According to r2SCAN, CdMoN2 [P6_3/mmc] has a shear modulus G of 88 GPa and a Young modulus of 233 GPa.
At the r2SCAN level, ditantalum pentoxide [Pmmn] shows an average volume per atom of 13.8 Å3/atom. Experiment gives Ta2O5 (Pmmm) a volume of 12.73 Å³/atom (diffraction).
According to r2SCAN+rVV10, for its lowest face, In2BiTe [R-3m] has a specific surface energy of 0.39 J m-2 and a workfunction ϕ of 4.35 eV.
According to r2SCAN+rVV10, Mg3MoO6 [R3] (remark: without LO-TO splitting) has a highest optical phonon frequency at Γ of 795 cm^-1.
At the r2SCAN level, stannite CuZn2InS4 shows an a-axis lattice thermal conductivity at 300 K (r2SCAN, phonon BTE) of 13.61 W m-1 K-1, a κL along b at 300 K (r2SCAN, phonon BTE) of 13.61 W m-1 K-1, a phonon thermal conductivity along the c axis at 300 K from r2SCAN Boltzmann transport calculations of 13.44 W m-1 K-1, a MFP below which phonons contribute 50% of κ_lat at 300 K (r²SCAN, BTE) of 233.9 nm, an isotope-pure κph at T = 300 K, averaged over directions (BTE, r2SCAN) of 13.74 W m-1 K-1 and a four-phonon scattering fraction for heat-carrying modes at 300 K from the Boltzmann transport equation with r2SCAN of 17.2 %.
At the HSE06 level, Ag2HgSnTe4 [I-4] (temperature: 300) shows a maximum directional lattice thermal conductivity κ_lat at T = 300 K (BTE with HSE06 force constants) of 1.11 W m-1 K-1, an isotropic average of κl at 300 K in the absence of isotopic disorder (HSE06 Boltzmann transport calculation) of 1.08 W m-1 K-1, a proportion of heat-carrying phonon scattering due to 4-phonon interactions at 300 K (Peierls-Boltzmann equation, HSE06 hybrid functional) of 28.3 %, a mean free path above which phonons carry half of the heat at 300 K (Boltzmann transport, HSE06) of 83.4 nm, a phonon thermal conductivity along a at 300 K from the BTE with HSE06 force constants of 1.06 W m-1 K-1 and a b-axis lattice thermal conductivity at 300 K (HSE06, phonon BTE) of 1.06 W m-1 K-1.
At the r2SCAN level, Hf2Cr3Si [P63/mmc] shows a ΔHf of -0.22 eV/atom.
According to r2SCAN, the (011) surface of Li5AlO4 [Pmmn] has an E_surf of 0.85 J m-2.
At the r2SCAN level, ε-dititanium nitride shows a ρ(300 K) for 8 nm × 8 nm wire (r2SCAN, SOC-corrected where applicable) of 18.5 micro-ohm cm, an electron momentum relaxation time at 300 K (Drude model) of 13.7 fs, a Ziman resistivity ρe-ph at T = 77 K (r²SCAN plus SOC correction, if any) of 1.46 micro-ohm cm, a ħω_p (r²SCAN) of 3.95 eV, a phonon-limited TCR at 300 K (r2SCAN, including any SOC correction) of 0.451 % per K and a maximum-to-minimum directional resistivity ratio from r2SCAN with any spin-orbit coupling correction of 2.90.
According to r2SCAN+rVV10, Ba3TaAs3O [Pnma] has a shear modulus G of 17 GPa and a Young modulus of 45 GPa.
According to r2SCAN, the (310) surface of Ta4BeAl [P4/mcc] has a work function φ of 4.20 eV.
At the r2SCAN+U level, NiAs2O4 [P42/mbc] shows an average volume per atom of 13.8 Å3/atom.
At the r2SCAN level, TiTaSi4 [Amm2] shows a B0 of 151 GPa.
At the r2SCAN+rVV10 level, BaCuSn2 [Cmcm] shows an average volume per atom of 26.9 Å3/atom.
At the r2SCAN+U level, triclinic CuWO4 [P-1] shows a ΔHf of -1.74 eV/atom. Experiment gives it a formation enthalpy of -1105 kJ/mol (298 K).
According to r2SCAN+rVV10, Li2Sn2Se3 [C2/m] has an average volume per atom of 23.8 Å3/atom.